First-principles data

| Formula | Space group | observed | Theory | Result |
|---|---|---|---|---|
| KI | Fm-3m | a = 7.07 Å (298 K) | rVV10 | lattice constant a 7.011 Å |
| YAuGe | P6$_{3}$mc | a = 4.406, c = 7.301 Å (single crystal, 295 K, single-crystal X-ray diffraction) | PBE0 | lattice constant a 4.440 Å; lattice constant c 7.301 Å |
| alpha-AgGaO2 | R-3m | a = 2.989, c = 18.523 Å (3-layer polytype, powder XRD) | revTPSS | lattice constant a 2.993 Å; lattice constant c 18.700 Å |
| cubic barium fluoride | - | a = 6.2 Å (fluorite type) | HSE06 | lattice constant a 6.208 Å |
| Ca$_{2}$AlTaO$_{6}$ | P2$_{1}$/c | - | B3LYP | lattice constant a 5.394 Å; lattice constant b 5.465 Å; lattice constant c 9.357 Å; cell angle β 125.06 degrees |
| CaZn$_{2}$ | Imma | a = 4.591, b = 7.337, c = 7.667 Å (on the paper's own axes) | r2SCAN | lattice constant a 4.536 Å; lattice constant b 7.329 Å; lattice constant c 7.440 Å |
| AuBe5-type ZrNi$_{5}$ | F$\bar{4}$3m | a = 6.702 Å (C15b) | r2SCAN+D3 | lattice constant a 6.614 Å |
| OsO2 | P42/mnm | a = 4.51, c = 3.19 Å (tetragonal) | vdW-DF2 | lattice constant a 4.599 Å; lattice constant c 3.285 Å |
| trirutile cobalt antimonate | - | a = 4.649, c = 9.276 Å (powder, neutron diffraction) | HSEsol | lattice constant a 4.626 Å; lattice constant c 9.228 Å |
| β-gallium(II) sulfide | - | a = 3.587, c = 15.492 Å (quoted experimental value) | optB88-vdW | lattice constant a 3.630 Å; lattice constant c 15.608 Å |
| witherite (barium carbonate) | Pnma | a = 6.428, b = 5.316, c = 8.892 Å (diffraction, on the paper's own axes) | r2SCAN | lattice constant a 6.396 Å; lattice constant b 5.332 Å; lattice constant c 8.948 Å |
| SrAuSi$_{3}$ | I4mm | a = 4.409, c = 9.947 Å | MS2 | lattice constant a 4.414 Å; lattice constant c 9.801 Å |
| B2 YRh | Pm$\bar{3}$m | a = 3.41 Å (CsCl type, 298 K) | optB86b-vdW | lattice constant a 3.404 Å |
| RbCu2VS4 | Ama2 | a = 7.382, b = 18.187, c = 5.413 Å (293 K, diffraction, on the paper's own axes) | r2SCAN | lattice constant a 7.409 Å; lattice constant b 18.427 Å; lattice constant c 5.393 Å |
| alpha-dysprosium | - | a = 3.59, c = 5.65 Å (293 K) | vdW-DF2 | lattice constant a 3.661 Å; lattice constant c 5.714 Å |
| BaCuSeF | P4/nmm | a = 4.239, c = 9.122 Å | HSE06+D3 | lattice constant a 4.170 Å; lattice constant c 8.987 Å |
| corundum-type rhodium(III) oxide | - | a = 5.11, c = 13.83 Å (D5_1 type (corundum)) | PBE+D3 | lattice constant a 5.151 Å; lattice constant c 13.909 Å |
| indium vanadate-III | - | a = 5.758, b = 8.53, c = 6.587 Å (powder X-ray diffraction, on the paper's own axes) | PBE+U | lattice constant a 5.795 Å; lattice constant b 8.703 Å; lattice constant c 6.740 Å |
| A15 niobium-germanium | - | a = 5.166 Å (β-W) | LAK | lattice constant a 5.215 Å |
| LiOH (lithium hydroxide) | P4/nmm | a = 3.55, c = 4.35 Å (tetragonal) | PBE+D3 | lattice constant a 3.512 Å; lattice constant c 4.095 Å |
| gamma-tin nitride | - | a = 9.033 Å (powder X-ray diffraction) | rev-vdW-DF2 | lattice constant a 9.098 Å |
| δ-erbium(III) sulfide | P2$_{1}$/m | - | optB88-vdW | lattice constant a 10.090 Å; lattice constant b 3.970 Å; lattice constant c 17.513 Å; cell angle β 98.65 degrees |
| α-Li2IrO3 | C2/m | a = 5.17, b = 8.937, c = 5.123 Å (powder XRD, on the paper's own axes) | HSE06 | lattice constant a 5.178 Å; lattice constant b 8.794 Å; lattice constant c 5.116 Å; cell angle β 110.29 degrees |
| Gd2CuO4 | I4/mmm | a = 3.89, c = 11.85 Å (tetragonal) | LDA | lattice constant a 3.811 Å; lattice constant c 11.655 Å |